* In2AlP3 (P3m1), +2% biaxial strain in the (11-20) plane, other dimensions held: PBE lowest optical phonon at the zone centre (negative if imaginary) 53.05 cm⁻¹
* tetragonal barium titanium oxide: HSE06 theoretical band gap 3.34 eV [experiment: band gap 3.2 eV (tetragonal, approximate)]
* L10 PtPd, +1.5% (001) biaxial strain: EAM (force field) volume 14.9 Å³ per atom
* Zr₃Ta₅C₈ (R3̄m, no. 166): PBEsol density of states within about 0.4 eV of the Fermi level 0.283 states/eV per atom
* Li₂FeNiO₄ (I4̄m2, no. 119), +1.6% (110) biaxial strain: vdW-DF-cx density of states within about 0.2 eV of the Fermi level 0.589 states/eV per atom, spin polarisation near the Fermi level -45.41 %, largest spin moment on one atom 2.884 μB
* PdNiCu₂Sn₄ (P3̄m1, no. 164): r²SCAN density of states within about 0.2 eV of the Fermi level 0.346 states/eV per atom
* ordered Ge₀.₂₅Si₀.₇₅C (P3m1, no. 156), P = 20 GPa: revPBE mean electron effective mass 0.47 electron masses
* rorisite (CaFCl): PBE formation energy -3.17 eV per atom
* ordered SnS₁.₅Se₀.₅ (P3m1, no. 156), +2% (0001) biaxial strain: PBE+D3(BJ) strain normal to the (0001) plane -2.061 %
* cubic perovskite rubidium copper trifluoride: LAK density of states within about 0.4 eV of the Fermi level 0.369 states/eV per atom
* Hg5S4Se (I-4m2): PBEsol (remark: doubtful) shear modulus (Hill average) 14.89 GPa, Young's modulus (Hill average) 41.15 GPa, elastic constant C11 85.01 GPa, elastic constant C12 37.37 GPa, elastic constant C13 52.67 GPa, elastic constant C33 68.19 GPa
* Nb3Se4, sheet, on the lattice of Bi3Se4: WC theoretical band gap 0.00 eV
* Ta₃WSi₂ (C2, no. 5): PBE theoretical band gap 0.00 eV
* Pb2ZrTiO6 (Amm2): SevenNet-l3i5 (machine-learned potential) (remark: without LO-TO splitting) highest zone-center phonon frequency 776 cm⁻¹
* MgCoTi4O8 (F-43m): PBEsol (remark: doubtful) density of states within about 0.4 eV of the Fermi level 0.609 states/eV per atom, largest spin moment on one atom 1.955 μB
* TiMoN₂ (P6̄, no. 174): PET-OMat-S (machine-learned potential) (remark: without LO-TO splitting) highest zone-center phonon frequency 667 cm⁻¹
* ordered Mg₀.₅Zn₀.₅O (P4̄m2, no. 115): PBE lowest optical phonon at the zone centre (negative if imaginary) 181.3 cm⁻¹, mean electronic relative permittivity 3.770
* TaSbSe₅ (P2/m, no. 10): PBEsol density of states within about 0.4 eV of the Fermi level 0.431 states/eV per atom
* TaMn₂ Laves phase, +0.8% (0001) biaxial strain: WC density of states within about 0.4 eV of the Fermi level 1.427 states/eV per atom
* SbTiO3 (R3m): LAK (remark: doubtful: it includes the strain energy of another functional's geometry) formation energy -2.29 eV per atom
* NiAs-type titanium monosulphide, (0001) biaxial strain, ε∥ = +2.25%, ε⊥ = 0: PW91 density of states within about 0.2 eV of the Fermi level 0.663 states/eV per atom, mean Fermi velocity 2.704 10⁵ m/s
* Ti₃Hf₂W₃Si₈ (Pmm2, no. 25): PBE density of states within about 0.4 eV of the Fermi level 0.527 states/eV per atom
* ordered PbSe₀.₅Te₀.₅ (R3̄m, no. 166): PBEsol0 theoretical band gap 1.19 eV [experiment: PbSe0.5Te0.5 (alloy, Fm-3m): band gap 0.3 eV (300 K, optical gap)]
* CoAuAg₆In₄ (Cm, no. 8): PBEsol mean distance from the Co site to its 12 nearest neighbours 2.877 Å